First-principles data

Heusler Pd2HfAl by LDA → unit-cell parameter a 6.300 Å; vs measured: a = 6.376 Å (L2_1 Heusler, polycrystal, powder XRD)
cubic nickel diselenide by HSE06 → unit-cell parameter a 6.086 Å; vs measured: a = 5.96 Å (pyrite)
L21 Ni2NbAl by r2SCAN → unit-cell parameter a 5.946 Å; vs measured: a = 5.976 Å (experimental value quoted from da Rocha et al.)
CsCdAuS2 (space group Cmme, #67) by r2SCAN → unit-cell parameter a 6.669 Å, b 14.118 Å, lattice parameter c 6.115 Å; vs measured: a = 6.583, b = 14.055, c = 6.037 Å (diffraction, on the paper's own axes)